Computed values

## BiSc2AlN4 (space group Pmmm)
r2SCAN+SOC results
volume: 12.0 Å³/atom

## Pb5SnTe6 (space group No. 12), +1.5% (100) biaxial strain
GFN1-xTB (tight binding) results
energy relative to the unstrained cell: 3.191 meV/atom
mean in-plane stress, positive in tension: 1.173 GPa

## Au2In2TeSe3 (space group No. 5)
B1WC results
computed band gap: 1.42 eV

## AuCu3 (space group P63/mmc)
HSEsol results
computed band gap: 0.00 eV
experiment: AuCu3 (Fm-3m): band gap 0 eV (a metal, no gap)

## Ti3N2 (space group No. 167)
WC results
density of states within about 0.2 eV of the Fermi level: 0.428 states/eV per atom

## Zr2AgAl (space group No. 123)
PET-OMAD-S (machine-learned potential) results
bulk modulus: 101 GPa

## rock-salt strontium monoxide (space group No. 225), -2.4% [111] uniaxial strain
PET-MAD-S 1.6 (machine-learned potential) results
volume: 17.0 Å³/atom
experiment: unstrained SrO (Fm-3m): volume 17.18 Å³/atom (diffraction)

## ScRh2PtB (space group No. 123)
WC results
volume: 14.0 Å³/atom